Task: estimate the DFT-LDA result for cubic Y4Se3S (Pm-3m, No. 221) (remark: doubtful: the k-mesh, or the interpolation on it, may be too coarse).
Answer: DOS within ~0.2 eV of E_F 0.420 states/eV per atom

Q: What does GGA-PBEsol give for tetragonal Cd4ZnTe5 (I-4m2, No. 119)?
A: The lowest q = 0 optical phonon frequency ν_opt (minus sign if imaginary) is 29.56 1/cm.

Q: What does GGA-PBEsol give for MgCd2S3 (Immm) (+1.5% shear strain between [010] and [001])?
A: The strain-induced change in total energy is 0.509 meV/atom and the τ is 0.568 GPa.

Q: What does DFT-LDA give for KNaCd2BiAs (Imm2) (remark: doubtful: it includes the strain energy of another functional's geometry)?
A: The E_f is -0.31 eV per atom.

Q: What does GFN1-xTB (tight binding) give for face-centered cubic platinum (uniaxial ε_[001] = +3%, ε_⊥ = 0)?
A: The strain-induced change in total energy is 10.24 meV/atom and the uniaxial tensile stress (negative in compression) is 5.677 GPa.

Q: What does HSE06 hybrid DFT give for CaAuZn2Si (I4mm) (-3.6% uniaxial strain along [100])?
A: The lowest q = 0 optical phonon frequency ν_opt (minus sign if imaginary) is 93.07 1/cm.

Task: estimate the PET-MAD-S 1.6 (machine-learned potential) result for tetragonal MgCd2Be2Te5 (I-4m2, No. 119).
Answer: lowest q = 0 optical phonon frequency ν_opt (minus sign if imaginary) 33.14 1/cm

Task: estimate the WC result for Cu2SiO4 (I-42d) (+1.6% biaxial strain in the (001) plane, other dimensions held).
Answer: net spin moment 0.14 μ_B/atom

Task: estimate the SevenNet-0 (machine-learned potential) result for rhombohedral Ba2LaRuO6 (R-3, No. 148) (remark: not the ground state).
Answer: atomic volume 16.1 Å³/atom
In experiments on Ba2LaRuO6 (P-1), the volume is 15.59 Å³/atom (diffraction).

Q: What does EAM (force field) give for monoclinic CoWMo6 (C2/m, No. 12) (remark: not the ground state)?
A: The shear modulus (VRH average) is 112.2 GPa, the isotropic Young's modulus in the Voigt–Reuss–Hill (VRH) scheme is 291.0 GPa, the highest phonon frequency at q = 0 for the cell used in the calculation is 288.0 1/cm, the Poisson's ratio (Hill) is 0.297, the longitudinal sound velocity v_l (polycrystalline) is 5.931 km/s and the transverse wave speed c_T in a polycrystalline solid is 3.188 km/s.

Task: estimate the HSE06 hybrid DFT result for tetragonal TiZrSn2As2 (P4mm, No. 99).
Answer: calculated energy gap 0.00 eV

Task: estimate the MACE-MPA-0 (machine-learned potential) result for cubic antiperovskite Sr3GeO.
Answer: atomic volume 25.7 Å³/atom
Measurements on Sr3GeO (Pnma) find a volume of 25.73 Å³/atom (diffraction).

Task: estimate the PET-OMAD-S (machine-learned potential) result for ZB indium phosphide.
Answer: incompressibility 63 GPa
Experiment gives InP (F-43m) a bulk modulus of 71 GPa (from measured elastic constants).

Q: What does r2SCAN meta-GGA give for orthorhombic Cs2CaI3Cl (Immm, No. 71)?
A: The E_f is -2.12 eV per atom.

Task: estimate the HSE06 hybrid DFT result for ilmenite-type zinc metagermanate.
Answer: calculated energy gap 4.45 eV

Q: What does r2SCAN meta-GGA give for trigonal SrPbWO6 (P312, No. 149)?
A: The atomic volume is 15.2 Å³/atom.